Computed values

[r2SCAN meta-GGA] cubic ordered Sn₀.₃₇₅Si₀.₆₂₅ (P4̄3m, No. 215): volume per atom = 25.2 Å³/atom
[rSCAN] cubic TaGe (F4̄3m, No. 216): volume per atom = 24.6 Å³/atom
[DFT (PBE)] orthorhombic La₃Si₂N₃O₄ (Immm, No. 71): volume per atom = 12.1 Å³/atom
[PET-OMat-S (machine-learned potential)] monoclinic MnHgSSe (Cm, No. 8) (remark: doubtful): volume per atom = 26.4 Å³/atom
[DFT (PBEsol)] tetragonal CrSi₂ (I4/mmm, No. 139): volume per atom = 11.6 Å³/atom; vs experiment: CrSi2 (P6422): volume 12.02 Å³/atom (diffraction)
[DFT (PBEsol)] tetragonal NiTi (P4/nmm, No. 129): volume per atom = 13.1 Å³/atom; vs experiment: NiTi (P21/m): volume 13.68 Å³/atom (diffraction)
[DFT (PBEsol)] hexagonal RuPdSi (P6̄2m, No. 189): volume per atom = 13.7 Å³/atom
[DFT (PBEsol)] monoclinic NiPt₂Co (Cm, No. 8), uniaxial strain ε = -0.5% along [100]: volume per atom = 12.9 Å³/atom